PET-OMat-S (machine-learned potential) predicts that In4GaSb5 [I-4, No. 82] has a volume per atom of 35.2 Å³/atom.
DFT-r2SCAN predicts that PbO2 (lead dioxide) [Pnnm, No. 58] (under an applied pressure of 4.5 GPa) has a volume per atom of 13.6 Å³/atom. When PbO2 (P42/mnm) at ambient pressure is measured, the volume is 13.88 Å³/atom (diffraction).
DFT-PBEsol gives KSrRhH6 [F-43m, No. 216] a volume per atom of 12.5 Å³/atom.
DFT-HSE06 predicts that TlInPBi [Cc] has a volume per atom of 32.3 Å³/atom.
AM05 gives TaSi2C3 [P3m1, No. 156] a volume per atom of 11.6 Å³/atom.
MACE-MPA-0 (machine-learned potential) predicts that Sr2InSbO6 [C2/m, No. 12] has a volume per atom of 13.9 Å³/atom.
DFT-r2SCAN gives Fe2Co3Ge [P-3m1] (-3% uniaxial strain along [0001]) a volume per atom of 11.4 Å³/atom.
DFT (LDA) predicts that InP (indium phosphide) [P4/nmm, No. 129] has a volume per atom of 21.0 Å³/atom. As measured, InP (F-43m) has a volume of 25.27 Å³/atom (diffraction).
MACE-MPA-0 (machine-learned potential) gives ScSi2 (scandium disilicide) [P6/mmm, No. 191] a volume per atom of 16.9 Å³/atom. When ScSi2 (P6/mmm) is measured, the volume is 15.02 Å³/atom (diffraction).
optB88-vdW predicts that In2Ti2O7 [C2/m, No. 12] has a volume per atom of 14.2 Å³/atom.
r2SCAN+SOC predicts that Zr2MoAu [Fm-3m, No. 225] has a volume per atom of 19.0 Å³/atom.
DFT-r2SCAN gives Na2TaBiO6 [R3, No. 146] (ε_biax = -1.6% in the (0001) plane) a volume per atom of 12.2 Å³/atom.
r2SCAN+D3(BJ)-ATM predicts that AuRhF4 [Cmmm, No. 65] has a volume per atom of 15.3 Å³/atom.
DFT-r2SCAN gives HgBiOTe [Cmme] (at 1.5 GPa) a volume per atom of 23.3 Å³/atom.
DFT-r2SCAN predicts that Mn3AsTe4 [I-42m] (remark: not the ground state) has a volume per atom of 32.5 Å³/atom.
SCAN+rVV10 predicts that CsHg2GaSe4 [I222, No. 23] has a volume per atom of 31.8 Å³/atom.
r2SCAN+rVV10 predicts that Ti2AgGa [Fm-3m] has a volume per atom of 16.3 Å³/atom.
DFT-r2SCAN predicts that Mg4CdZnO6 [Pm, No. 6] has a volume per atom of 15.3 Å³/atom.
DFT-PBEsol gives Na2CuPS4 [I-4, No. 82] a volume per atom of 20.4 Å³/atom.
DFT-HSE06 predicts that NiCuTe [F-43m, No. 216] (under an applied pressure of 5 GPa) has a volume per atom of 15.8 Å³/atom.
DFT-PBEsol gives TiWVC3 [P3m1, No. 156] (ε_biax = +1% in the (10-10) plane) a volume per atom of 9.7 Å³/atom.
r2SCAN-L predicts that K2HfTeO6 [Fm-3m] has a volume per atom of 12.9 Å³/atom.
DFT-r2SCAN gives CaAgAs [F-43m] a volume per atom of 23.2 Å³/atom. Measurements on CaAgAs (P-62m) find a volume of 21.32 Å³/atom (diffraction).
GFN1-xTB (tight binding) gives Ga8P3As4Sb [Pm, No. 6] a volume per atom of 24.0 Å³/atom.